Computed values

Within PBEsol, InZrAg (space group P63/mmc) is found to have a resistivity at 300 K of 33.6 μΩ cm. ordered Zn0.5Cd0.25Hg0.25S0.75Se0.25 (space group Pm, No. 6) ((001) plane strained biaxially by -1.2%) was studied in Stillinger-Weber (force field) (remark: without LO-TO splitting), where its top optical phonon equals 442 cm⁻¹. GaAl2N3 (space group I-4m2) (-4.5% uniaxial strain along [001]) was studied in r2SCAN, where its energy relative to the unstrained cell equals 11.72 meV/atom and its uniaxial stress, positive in tension equals -7.048 GPa. Within r2SCAN, IrZnCuGa (space group F-43m, No. 216) is found to have a volume of 13.4 Å³ per atom. Within PBEsol+SOC, Ti3FeRh2 (space group P4/mmm, No. 123) (remark: doubtful) is found to have a density of states within about 0.2 eV of the Fermi level of 0.910 states/eV per atom. Within PET-MAD-S 1.6 (machine-learned potential), CsScO2 (space group R-3m) is found to have an elastic constant C44 of 35.62 GPa, a Poisson's ratio (Hill average) of 0.249, a longitudinal speed of sound in a polycrystal of 5.727 km/s, a transverse speed of sound in a polycrystal of 3.311 km/s and an elastic Debye temperature of 432.7 K. CsBaIrH6 (space group F-43m, No. 216) was studied in DD-r²SCANH, where its computed smallest direct gap equals 5.548 eV. Within HSE06, γ-CuI (space group F-43m) is found to have a computed smallest direct gap of 2.602 eV. As measured, CuI (F-43m) has a band gap of 2.95 eV (sphalerite, 298 K, direct). Within PBEsol, Na2HfZr3N6 (space group Cm) is found to have a computed band gap of 1.79 eV. galena (PbS) (space group Fm-3m) was studied in HISS, where its computed band gap equals 1.16 eV. In the lab, it shows a band gap of 0.41 eV (powder, diffuse reflectance). Zn6S2Se3Te (space group P3m1, No. 156) was studied in PET-OMat-S (machine-learned potential), where its energy of formation equals -0.67 eV per atom. Within r²SCAN+D3(BJ), Na2MgCl4 (space group Cmmm, No. 65) (remark: without LO-TO splitting) is found to have a top optical phonon of 308 cm⁻¹.